Task: estimate the GFN1-xTB (tight binding) result for beta-Si3N4 in P63/m (+0.75% biaxial strain in the (0001) plane).
Answer: computed lowest direct bandgap 5.023 eV
Measurements on unstrained Si3N4 (cubic spinel, Fd-3m) find a band gap of 4.8 eV (powder, soft X-ray absorption and emission spectroscopy).

Task: estimate the PBE+D3 result for MgCdZn2O4 in Pm.
Answer: computed lowest direct bandgap 0.757 eV

Q: What does LAK give for AlInO6Zn3 in R3m (+1% isotropic strain within the (0001) plane)?
A: The computed lowest direct bandgap is 1.975 eV.

Q: What does SCAN give for CCaO3 in P321?
A: The computed lowest direct bandgap is 5.921 eV.

Q: What does MS2 give for BrCs2Na2P in P4mm?
A: The computed lowest direct bandgap is 0.806 eV.

Q: What does mBJ give for OPbSr3 in Pm-3m (same cell size and shape as Ba3PbO)?
A: The computed lowest direct bandgap is 0.244 eV.

Q: What does HSE06@PBE give for As2B3Sb in Imm2?
A: The computed lowest direct bandgap is 2.038 eV.

Task: estimate the HSE06@PBE result for SiSe2 in Ibam (on the lattice of SiS2).
Answer: computed lowest direct bandgap 2.434 eV

Task: estimate the HSEsol result for BaBiClO2 in Cmcm (+2% isotropic strain within the (001) plane).
Answer: computed lowest direct bandgap 4.410 eV
When unstrained BaBiClO2 (Cmcm) is measured, the band gap is 3.71 eV (powder, UV-vis diffuse reflectance).

Q: What does rSCAN give for 2H-Se2W ((0001) biaxial strain, ε_∥ = +4.5%, ε_⊥ = 0)?
A: The computed lowest direct bandgap is 1.196 eV.
In the lab, unstrained Se2W (2H, P63/mmc) shows a smallest direct gap of 1.78 eV (single crystal, 117 K, A exciton series limit, n = 2 to 5, thickness above 200 nm, exciton absorption series).

Task: estimate the r²SCAN result for Ta2O5 in Cmmm (+1.6% uniaxial strain along [100], other dimensions held).
Answer: computed lowest direct bandgap 3.238 eV
Experimentally, unstrained Ta2O5 (Amm2) has a band gap of 4.0 eV (powder, diffuse reflectance).

Task: estimate the GGA-PBE result for AlAs3Ga3P in Amm2 (-1.6% uniaxial deformation along [010]).
Answer: computed lowest direct bandgap 0.648 eV